DFT results

## rock-salt NaF (Fm-3m)
DFT-HSE06 results
calculated energy gap: 8.63 eV
expt.: band gap = 11.5 eV

## BeZn3SeTe3 (R3m, no. 160)
evGW0@r2SCAN results
calculated energy gap: 2.34 eV

## TiMo4AlC2 (P-6m2, no. 187), on the lattice of TiNb4AlC2
DFT-r2SCAN results
calculated energy gap: 0.00 eV

## Al5P2AsSb2 (R3m), -3% biaxial strain in the (0001) plane, other dimensions held
HISS+SOC results
calculated energy gap: 0.49 eV